Computed values

crystal  space group  case  functional  volume [Å³/atom]  expt.
rhombohedral copper(III) oxide  R-3c, #167  -  r2SCAN  9.4  -
Cu2MoO6  C2/m  -  r2SCAN  12.7  -
monoclinic Mg3NbO5  C2/m, #12  -  r2SCAN  10.5  -
orthorhombic LaMoO3  Pnma, #62  -  r2SCAN  13.2  -
orthorhombic Ba2BiCoO5  Pnma, #62  -  r²SCAN+U  17.6  -
orthorhombic Co3La2  Cmce, #64  -  r2SCAN  20.0  volume 19.59 Å³/atom (diffraction)
tetragonal FeNi2Pt2  P4/m, #83  -  r2SCAN  13.0  -
triclinic Ag4Cu5O10  P-1, #2  -  r2SCAN  12.3  -
triclinic Se5Ti2  P-1, #2  -  r²SCAN+rVV10  22.1  -
monoclinic Cu3O4Zn  Cm, #8  -  r2SCAN  11.0  -
rhombohedral Fe6TaTi  R-3m, #166  -  r2SCAN  13.2  -
cubic SrTiO3  Pm-3m  -  r2SCAN  11.9  volume 11.91 Å³/atom (diffraction)
monoclinic GeSeTe  P21/c, #14  -  r²SCAN+rVV10  30.9  -
monoclinic B2S2Se  C2, #5  -  r²SCAN+rVV10  17.1  -
orthorhombic Ga2Sn2Ti  Pmmn, #59  -  r2SCAN  21.2  -
Y2In3N5  Cmc21  -  r2SCAN  16.5  -
ThMn3Ga2  P6/mmm  -  r2SCAN  18.2  -
orthorhombic FLiMoO4Zn  Pnnm, #58  no spin  r2SCAN  13.8  -
Mg4HgO5  P63/mmc  -  r²SCAN+rVV10  10.6  -
monoclinic AuGa3O6  P21/c, #14  -  HSE06  10.9  -
trigonal O5Pd2TiTl  P3m1, #156  -  r2SCAN  12.9  -
monoclinic C6MnMo9W2  Cm, #8  -  r2SCAN  12.3  -
hexagonal C2CrMgN2Y2  P63/mmc, #194  -  PBEsol  12.2  -
trigonal AlCsFO4P  P3, #143  -  HSEsol  16.9  -
monoclinic Bi2MnS6Sn  P21/c, #14  -  r²SCAN+rVV10  22.1  -
trigonal antimony telluride  P-3m1, #164  -  vdW-DF3-opt2  33.2  Sb2Te3 (R-3m): volume 31.24 Å³/atom (diffraction)
hexagonal CoFeSi  P-62m, #189  -  r2SCAN  11.4  -
trigonal O5TiZn3  P-3c1, #165  -  r2SCAN  11.4  -
SnSF2  P1  -  r²SCAN+rVV10  20.5  -
monoclinic GeNaO5Ru  C2/c, #15  -  r2SCAN  11.9  -
rhombohedral IrO6Y3  R-3, #148  -  r2SCAN  13.5  -
Cr2Br3Cl3  R32  -  r²SCAN+U  23.9  -